First-principles data

formula & space group & system & method & remark & result & experiment \\
\hline
TaWMo$_4$RhIr & Pmm2 & - & PBEsol & - & formation energy -0.10 eV/atom & - \\
MoWCo4Ni2 & Cmmm & -2.4% biaxial strain in the (010) plane & r2SCAN+rVV10 & - & density of states within about 0.2 eV of the Fermi level 1.051 states/eV per atom; energy relative to the unstrained cell 17.03 meV/atom; mean in-plane stress, positive in tension -10.67 GPa & - \\
Zn3WN4 & I-42m & - & MACE-MPA-0 (machine-learned potential) & - & shear modulus (Hill average) 59.00 GPa; Young's modulus (Hill average) 154.6 GPa; elastic constant C11 186.2 GPa; elastic constant C12 108.6 GPa; elastic constant C13 112.4 GPa; elastic constant C33 184.7 GPa & - \\
Cs$_2$MoI$_3$Br$_3$ & P$\bar{3}$m1 & +2% (0001) biaxial strain & PET-OMat-S (machine-learned potential) & - & energy relative to the unstrained cell 2.226 meV/atom; mean in-plane stress, positive in tension 0.393 GPa & - \\
NiCu$_6$Al$_7$ & P2/m & - & vdW-DF & doubtful: it includes the strain energy of another functional's geometry & formation energy -0.19 eV/atom & - \\
WMn2InB4 & Pmmm & - & LDA & - & net magnetic moment 0.18 μB/atom & - \\
InGaB4As6 & Cm & - & HSE06 & - & theoretical smallest direct gap 1.116 eV & - \\
C$_6$H$_2$Br$_2$N$_2$O & P2$_1$2$_1$2$_1$ & at 4 GPa & r2SCAN+D3(BJ) & - & lattice constant a 3.674 Å; lattice constant b 6.288 Å; lattice constant c 26.31 Å; density 3.037 g/cm³; mean distance to the nearest neighbour 1.337 Å; shortest distance from N to its first shell of neighbours 1.314 Å & C6H2Br2N2O (P212121): a = 4.098, b = 6.553, c = 26.857 Å (200 K, diffraction, on the paper's own axes) \\
Pt4Cd3Al & I4/mmm & - & r2SCAN & - & volume 16.4 Å³/atom & - \\
manganese monogermanide & P6/mmm & - & BEEF-vdW & - & net magnetic moment 0.99 μB/atom & MnGe (cubic B20 (FeSi type), P213): saturation moment per atom = 1 μB (ceramic, high-field magnetisation) \\
InGa$_3$Al$_3$P$_7$ & R3m & - & PBEsol & without LO-TO splitting & highest zone-center phonon frequency 467 cm-1 & - \\
carbon dioxide & P4$_2$/mnm & starting from the P41212 structure & HSE06+D3 & doubtful: two programs disagree under rVV10 & lattice constant a 4.345 Å & - \\
NbIrCu$_4$ & F$\bar{4}$3m & - & BLYP & - & density of states within about 0.2 eV of the Fermi level 0.235 states/eV per atom & - \\
In$_2$Ga$_3$Al$_3$Sb$_8$ & P3m1 & - & r2SCAN & - & volume 30.7 Å³/atom & - \\
Fe$_4$RhPd$_2$Ni & P4/mmm & - & MACE-MPA-0 (machine-learned potential) & - & volume 13.3 Å³/atom & - \\
CaCoSb$_2$ & P4/nmm & at 8 GPa & LDA & doubtful: differences from other cells or methods may come from unequal k-meshes, smearings or other settings & magnetocrystalline anisotropy (positive for an easy axis) 0.010 meV/atom; magnetocrystalline anisotropy per volume (positive for an easy axis) 0.086 MJ/m³ & - \\
CdHfN2 & I41/amd & - & PBEsol & - & volume 12.5 Å³/atom & - \\
ZrMnGe & P$\bar{6}$2m & 120° magnetic order & LDA & doubtful: it relaxed to a cell whose proportions differ from the given one's by over 8% & net magnetic moment 0.00 μB/atom & - \\
Nb$_6$Pd$_7$ & R$\bar{3}$m & - & HSE06 & - & density of states within about 0.4 eV of the Fermi level 0.841 states/eV per atom & - \\
C$_{14}$H$_{14}$F$_2$N$_2$OZn & P$\bar{1}$ & - & DD-RSH-CAM & - & theoretical smallest direct gap 4.394 eV & - \\
TaMoRh$_8$ & Cmmm & +1% (001) biaxial strain & PBEsol & - & density of states within about 0.2 eV of the Fermi level 1.120 states/eV per atom; energy relative to the unstrained cell 3.294 meV/atom; mean in-plane stress, positive in tension 3.651 GPa & - \\
Cr$_5$Ge$_3$C & P6$_3$/mcm & - & PET-OMat-S (machine-learned potential) & - & elastic constant C44 94.58 GPa; Poisson's ratio (Hill average) 0.240; longitudinal speed of sound in a polycrystal 6.014 km/s; transverse speed of sound in a polycrystal 3.519 km/s; elastic Debye temperature 506.9 K & - \\
PbGe$_2$Se$_2$Te & P3m1 & - & HSE06 & - & theoretical smallest direct gap 0.977 eV & - \\
BeSnPAs & I2$_1$2$_1$2$_1$ & - & PBEsol & - & mean electron effective mass 0.30 m_e & - \\